Calculated properties

## orthorhombic MgCdZn2O4 [Amm2, No. 38], uniaxial strain ∥ [100]: +1%
PBEsol results
strain energy E_s: 0.341 meV atom⁻¹
uniaxial tensile stress (negative in compression): 0.896 GPa

## monoclinic Sb2Ti2V2O11 [C2/m, No. 12]
r2SCAN results
net magnetization: 0.12 μ_B/atom

## tetragonal Zr2NbN3 [I4/mmm, No. 139], under uniaxial strain of +1.5% in the [001] direction, other dimensions fixed
PBE results
DOS near E_F (about ±0.2 eV): 0.407 states/eV per atom
strain energy E_s: 3.937 meV atom⁻¹
uniaxial tensile stress (negative in compression): 7.141 GPa

## rhombohedral Sc4IrPtGa2 [R-3m, No. 166], -1.6% equibiaxial strain in (0001)
PBE results
DOS near E_F (about ±0.2 eV): 0.492 states/eV per atom

## In2PBr [P-6m2]
LDA results
formation energy from the elements: -0.22 eV/atom

## Sn2GeSiO8 [Pm], +1.5% biaxial strain in the (001) plane
MACE-MPA-0 (machine-learned potential) results
volume per atom: 10.8 A^3/atom

## trigonal Zn4As2S [P3m1, No. 156]
PBEsol results
calculated density: 4.651 g/cm³
⟨d_NN⟩: 2.319 Å
cell parameter a: 4.102 Å
unit-cell edge length c: 10.86 Å
average Zn-site bond length (first coordination sphere): 2.462 Å

## galena (PbS)
PBE results
volume per atom: 27.5 A^3/atom
experiment: volume = 25.98 Å³/atom (200 K, diffraction)

## rhombohedral Ce2Zn17 [R-3m, No. 166]
PBE results
maximum atom-resolved spin moment: 0.712 μB

## tetragonal Nb2CN [P4/mmm, No. 123]
LDA results
remark: doubtful: it includes the strain energy of another functional's geometry
energy relative to the ordered P4/nmm structure: -1.985 meV atom⁻¹

## monoclinic Pt4Zn3Ge3 [P2/m, No. 10]
LDA results
DOS near E_F (about ±0.2 eV): 0.278 states/eV per atom

## Mn2AlB2 MAB phase [Cmmm, No. 65]
PBEsol results
cell parameter a: 2.872 Å
unit cell dimension b: 11.00 Å
unit-cell edge length c: 2.797 Å
calculated density: 5.957 g/cm³
⟨d_NN⟩: 1.992 Å
experiment: a = 2.919, b = 11.06, c = 2.901 Å (orthorhombic Fe2AlB2-type MAB phase, ceramic, XRD Rietveld refinement, on the paper's own axes)

## tetragonal SrZrO3 [P4/mbm, No. 127]
WC results
remark: doubtful: it includes the strain energy of another functional's geometry
formation energy from the elements: -3.36 eV/atom
experiment: SrZrO3 (Pnma): formation enthalpy = -1767.3 kJ/mol (298 K)

## monoclinic ordered Hf0.25Ti0.75O2 [Cm, No. 8], -0.5% equibiaxial strain in (100)
PBE results
first-shell Hf bond distance (max.): 2.332 Å
perpendicular strain ε_⊥ along the (100) normal: 0.492 %

## trigonal LiVS2 [P-3m1, No. 164]
AM05 results
remark: not the ground state; doubtful: it relaxed to a cell whose proportions differ from the given one's by over 8%
DOS near E_F (about ±0.2 eV): 0.436 states/eV per atom
average electron speed at the Fermi level: 2.918 10⁵ m/s
maximum atom-resolved spin moment: 0.000 μB

## elpasolite K2NaAlF6, ε_biax = +2% in the (111) plane, all other strains zero
PBE+D3(BJ) results
theoretical minimum direct band gap: 6.904 eV

## Nb3CN2 [C2/m]
PBEsol results
theoretical bandgap energy: 0.00 eV

## tetragonal NaLaHfSnO6 [I-4, No. 82]
PBEsol results
theoretical minimum direct band gap: 4.020 eV

## SnGeTe2 [C2/m], +0.75% biaxial strain in the (100) plane
r2SCAN results
cell parameter a: 22.50 Å
unit cell dimension b: 4.402 Å
unit-cell edge length c: 7.713 Å
calculated density: 6.188 g/cm³
⟨d_NN⟩: 2.999 Å
shortest Sn nearest-neighbour distance: 3.028 Å

## NbSSe [R3m]
GFN1-xTB (tight binding) results
DOS near E_F (about ±0.2 eV): 1.435 states/eV per atom
average electron speed at the Fermi level: 1.217 10⁵ m/s
modulus of rigidity (Hill average): 25.80 GPa
polycrystalline Young's modulus (Hill): 68.82 GPa
elastic stiffness constant C11: 89.93 GPa
elastic stiffness constant C12: 45.49 GPa

## monoclinic GeHf2N4 [Pm, No. 6]
PET-OMat-S (machine-learned potential) results
lowest zone-center optical phonon frequency (negative if imaginary): -125.5 cm⁻¹

## tetragonal RhNiAl2 [P4/mmm, No. 123], uniaxial strain ∥ [001]: +1.2%
PBE results
DOS near E_F (about ±0.2 eV): 0.427 states/eV per atom
average electron speed at the Fermi level: 4.642 10⁵ m/s
strain energy E_s: 0.603 meV atom⁻¹
uniaxial tensile stress (negative in compression): 1.356 GPa

## monoclinic TiTaSi2 [Pm, No. 6]
PET-MAD-S 1.6 (machine-learned potential) results
volume per atom: 15.3 A^3/atom

## CsCl-type MnRh
PBEsol results
volume per atom: 13.3 A^3/atom
experiment: volume = 14.10 Å³/atom (diffraction)

## t-ZrO2, uniaxial strain ∥ [100]: +1%
PET-OMAD-S (machine-learned potential) results
volume per atom: 11.1 A^3/atom
experiment: unstrained ZrO2 (P42/nmc): volume = 11.16 Å³/atom (diffraction)

## orthorhombic Ag2Tl2AsCl [Pmn2_1, No. 31], uniaxial strain ∥ [001]: -2%
PBE results
first-shell Ag bond distance (max.): 2.710 Å
average transverse strain: 0.906 %

## rhombohedral WNbC2 [R-3m, No. 166]
PET-OMat-S (machine-learned potential) results
formation energy from the elements: -0.14 eV/atom

## tetragonal Sr2MnAlO6 [P4/mmm, No. 123], constrained to the Sr2MnFeO6 lattice
PBE results
DOS near E_F (about ±0.2 eV): 0.564 states/eV per atom
electron spin polarization in an energy window around E_F: 60.73 %
maximum atom-resolved spin moment: 2.065 μB

## tetragonal AsF5 [I4/m, No. 87], P = 1 GPa
r2SCAN+D3(BJ) results
theoretical minimum direct band gap: 4.508 eV

## tetragonal CuSnO2 [P4mm, No. 99], uniaxial strain ∥ [100]: -1%
PBE+D3(BJ) results
volume per atom: 15.0 A^3/atom

## tetragonal LaYCu2Sb4 [P4mm, No. 99], +2.4% equibiaxial strain in (110)
PBEsol results
DOS near E_F (about ±0.2 eV): 0.304 states/eV per atom
avg. in-plane stress (+ = tension): 3.372 GPa

## ZrMo3N4 [C2/m]
PBEsol results
formation energy from the elements: -0.71 eV/atom